{"compound": "B1 lithium chloride", "experimental value": "shear modulus 20.04 GPa (rock salt, 300 K, Hill average of single-crystal constants, ultrasonic pulse), Young's modulus 47.97 GPa (NaCl structure, polycrystal, 298 K, Voigt-Reuss-Hill average of single-crystal constants, from single-crystal elastic constants), Poisson's ratio 0.245 (298 K), C11 49.27 GPa (single crystal, 295 K), C12 23.1 GPa (single crystal, 295 K)", "method": "rev-vdW-DF2", "shear modulus of a randomly oriented polycrystal [GPa]": 23.6, "tensile modulus (isotropic) [GPa]": 57.6, "isotropic Poisson ratio ν": 0.220, "C11 [GPa]": 61.2, "C12 [GPa]": 20.9, "C13 [GPa]": 20.9}
{"compound": "Mn2Ta Laves phase", "method": "SCAN", "remark": "in its own antiferromagnetic order", "net spin moment [Bohr magnetons per atom]": 0.00}
{"compound": "B2 RuSc", "space_group": "Pm-3m", "experimental value": "volume 16.43 Å³/atom (diffraction)", "method": "MS2", "volume [Å³ per atom]": 16.3}
{"compound": "half-Heusler titanium nickel tin", "method": "PBE+D3", "theoretical smallest direct band-gap energy E_g,dir [eV]": 1.22}
{"compound": "rocksalt lead selenide", "space_group": "Fm-3m", "experimental value": "formation enthalpy -23.9 kcal/mol, or -0.518 eV/atom (298 K)", "method": "AM05", "ΔH_f [eV per atom]": -0.53}
{"compound": "YbAl2", "space_group": "Fd-3m", "method": "OFR2", "volume [Å³ per atom]": 19.6}
{"compound": "cesium antimony bromide", "space_group": "P-3m1", "experimental value": "optical gap 2.66 eV (powder, exciton absorption peak)", "method": "r2SCANh", "theoretical smallest direct band-gap energy E_g,dir [eV]": 2.59}
{"compound": "terbium diboride", "space_group": "P6/mmm", "experimental value": "volume 12.20 Å³/atom (diffraction)", "method": "AM05", "volume [Å³ per atom]": 11.9}
{"compound": "LiBa4Ga5Se12", "space_group": "P-421c", "method": "vdW-DF-cx", "ΔH_f [eV per atom]": -1.24}
{"compound": "Cs2AgVS4", "space_group": "Fddd", "experimental value": "volume 30.87 Å³/atom (diffraction)", "method": "BLYP", "volume [Å³ per atom]": 35.9}
{"compound": "Ag2In2GeSe6", "space_group": "Cc", "system": "on the r2SCAN+rVV10 structure", "experimental value": "optical gap 1.55 eV (single crystal, 300 K)", "method": "LC-ωPBE", "theoretical smallest direct band-gap energy E_g,dir [eV]": 5.94}
{"compound": "TlTiO(PO4)", "space_group": "Pna21", "method": "PBEsol", "static dielectric constant": 25.5}
{"compound": "zirconium dodecaboride", "space_group": "Fm-3m", "experimental value": "volume 7.81 Å³/atom (140 K, diffraction)", "method": "PBEsol, at 300 K with vibrations, on the crystal relaxed again in that", "volume [Å³ per atom]": 7.8}
{"compound": "AgY", "space_group": "Pm-3m", "experimental value": "formation enthalpy -53.6 kJ/mol, or -0.278 eV/atom", "method": "SCAN", "ΔH_f [eV per atom]": -0.41}
{"compound": "orthorhombic chromium monoboride", "method": "r2SCAN", "remark": "in its own antiferromagnetic order", "net spin moment [Bohr magnetons per atom]": 0.00}
{"compound": "wurtzite zinc sulfide", "experimental value": "volume 19.81 Å³/atom (diffraction)", "method": "MS2", "volume [Å³ per atom]": 19.5}
{"compound": "MgAl2O4 spinel", "space_group": "Fd-3m", "method": "r2SCAN+rVV10", "highest zone-centre mode frequency (LO/TO splitting included) [1/cm]": 860}
{"compound": "B1 magnesium oxide", "experimental value": "highest zone-centre phonon 396 cm⁻¹ (rocksalt, single crystal, 300 K, infrared spectroscopic ellipsometry)", "method": "PET-OMat, harmonic, on a structure that the potential relaxed and DFT didn't", "remark": "without LO-TO splitting", "highest optical phonon frequency at Γ [1/cm]": 370}
{"compound": "rocksalt calcium telluride", "space_group": "Fm-3m", "method": "vdW-DF-cx", "shear modulus of a randomly oriented polycrystal [GPa]": 25.9, "tensile modulus (isotropic) [GPa]": 63.7, "isotropic Poisson ratio ν": 0.232, "C11 [GPa]": 94.4, "C12 [GPa]": 12.2, "C13 [GPa]": 12.2}
{"compound": "FeB-type titanium monoboride", "method": "optB86b-vdW", "net spin moment [Bohr magnetons per atom]": 0.00}
{"compound": "S4Tm2Zn", "space_group": "Pnma", "experimental value": "a = 13.308, b = 7.769, c = 6.285 Å (diffraction, on the paper's own axes)", "method": "OFR2", "a [angstrom]": 13.215, "b lattice parameter [angstrom]": 7.690, "lattice parameter c [angstrom]": 6.213}
{"compound": "cubic barium zirconate", "space_group": "Pm-3m", "experimental value": "highest zone-centre phonon 516 cm⁻¹ (cubic perovskite, single crystal, infrared reflectivity with Kramers-Kronig analysis)", "method": "PBE+D3", "remark": "without LO-TO splitting", "highest optical phonon frequency at Γ [1/cm]": 492}
{"compound": "sodium beta-alumina", "space_group": "P63/mmc", "method": "MS2", "ΔH_f [eV per atom]": -3.07}
{"compound": "Pb4V2O4(Se2O5)(SeO3)4", "space_group": "Fdd2", "method": "HSE06", "ΔH_f [eV per atom]": -1.24}
{"compound": "YVO4", "space_group": "I41/amd", "method": "r2SCAN0", "high-frequency dielectric constant": 3.61}
{"compound": "Nb4AlC3", "space_group": "P63/mmc", "method": "r2SCAN+rVV10", "volume [Å³ per atom]": 12.9}
{"compound": "orthorhombic sodium tetrafluoroborate", "experimental value": "formation enthalpy -1844 kJ/mol (298.15 K, National Bureau of Standards critical evaluation of thermochemical measurements)", "method": "HSE06", "ΔH_f [eV per atom]": -3.10}
{"compound": "lithium perchlorate", "space_group": "Pnma", "experimental value": "a = 8.645, b = 6.851, c = 4.825 Å (173 K, diffraction, on the paper's own axes)", "method": "r2SCAN", "b lattice parameter [angstrom]": 6.786, "lattice parameter c [angstrom]": 4.831}
{"compound": "diamond (carbon)", "experimental value": "bulk modulus 445 GPa (diamond, adiabatic)", "method": "revTPSS", "compression modulus [GPa]": 440}
{"compound": "orthopyroxene manganese metagermanate", "experimental value": "a = 5.437, b = 19.245, c = 9.228 Å (diffraction, on the paper's own axes)", "method": "r2SCANh", "a [angstrom]": 5.461, "b lattice parameter [angstrom]": 19.261, "lattice parameter c [angstrom]": 9.246}
{"compound": "L12 LaPd3", "method": "HSEsol", "ΔH_f [eV per atom]": -0.97}
{"compound": "ClMoNa3O4", "space_group": "P4/nmm", "experimental value": "a = 7.494, c = 5.341 Å (296 K, diffraction)", "method": "revPBE+D3", "remark": "D3 may have made this false", "a [angstrom]": 7.504, "lattice parameter c [angstrom]": 5.319}